Computed values

Crystal & Symmetry & System & Functional & Remark & Result & expt. \\
\hline
WV$_3$N$_4$ & Cmm2, #35 & - & OFR2 & - & density of states within about 0.2 eV of the Fermi level 0.336 states/eV per atom & - \\
HfCoNiSi3 & R3m & -0.5% biaxial strain in the (0001) plane & SCAN & - & calculated band gap 0.00 eV & - \\
CaPtAgGe2 & I-4m2 & - & r2SCAN meta-GGA & - & lowest optical phonon at the zone centre (negative if imaginary) 42.81 cm⁻¹ & - \\
NaBaAs & P4/nmm, #129 & - & DFT-LDA & - & calculated band gap 0.37 eV & - \\
HfZr4VN6 & P3m1 & - & DFT-LDA & not the ground state; doubtful: it includes the strain energy of another functional's geometry & formation energy -2.01 eV/atom & - \\
SrBO$_3$ & P1, #1 & - & r2SCAN meta-GGA & - & static dielectric constant 7.0 & - \\
2H-molybdenum(IV) telluride & P6$_3$/mmc, #194 & uniaxial strain ∥ [11$\bar{2}$0]: +1% & r²SCAN+rVV10 & - & calculated smallest direct gap 1.051 eV & unstrained MoTe2 (P63/mmc): smallest direct gap = 1.06 eV (spectroscopic ellipsometry) \\
ZrW$_3$S$_7$Se & P3m1, #156 & - & rVV10 & - & volume 19.8 Å³/atom & - \\